Computed values

## BiMn2O5 (space group Pbam)
revPBE+D3 results
remark: D3 may have made this false
theoretical E_g (direct): 0.94 eV
measured: band gap = 1.2 eV (approximate value)

## Pd₃Li₂B (space group P4₃32)
MS2 results
atomic volume: 12.8 Å³ per atom
measured: volume = 12.83 Å³/atom (diffraction)

## Ag₂Lu (space group I4/mmm)
AM05 results
a: 3.602 Å
lattice parameter c: 9.055 Å
measured: a = 3.628, c = 9.113 Å (MoSi2 type)

## BiAgCs₂Br₆ (space group Fm3̄m)
MS2 results
remark: without LO-TO splitting
highest phonon wavenumber at q = 0 (without LO–TO splitting): 171 cm-1
measured: highest zone-centre phonon = 175 cm⁻¹ (single crystal, Raman spectroscopy at 532 nm)

## zincochromite (Cr₂ZnO₄)
PBE+U results
remark: without LO-TO splitting
highest phonon wavenumber at q = 0 (without LO–TO splitting): 643 cm-1
measured: highest zone-centre phonon = 684 cm⁻¹ (cubic normal spinel, powder, 300 K, Raman)

## zinc-blende BP
SCAN results
elastic modulus C33: 371 GPa
elastic modulus C44: 203 GPa
elastic modulus C66: 203 GPa
measured: C44 = 160 GPa (293 K)

## lacunar spinel Mo₄GaS₈ (space group F4̄3m)
revPBE results
formation energy per atom: -0.71 eV per atom

## Cd₃Cs₂Te₄ (space group Ibam)
r2SCAN-L results
a: 6.790 Å
b lattice parameter: 13.233 Å
lattice parameter c: 15.660 Å
measured: a = 6.667, b = 13.01, c = 15.39 Å (diffraction, on the paper's own axes)